Simulation summary

Experimentally, OsS2 (Pa-3) has a formation enthalpy of -35 kcal/mol (298 K). According to r2SCANh, erlichmanite (OsS2) has an enthalpy of formation of -0.5 eV atom⁻¹.
Experimentally, Ba(IO3)2·H2O (C2/c) has b = 7.981 Å (single crystal, 295 K, single-crystal X-ray diffraction, on the paper's own axes). At the optB86b-vdW level, Ba(IO3)2·H2O (space group C2/c) shows a cell length a of 13.161 Å, a unit cell dimension b of 7.913 Å, a cell parameter along the c axis of 9.060 Å and a crystallographic angle β of 131.66 deg.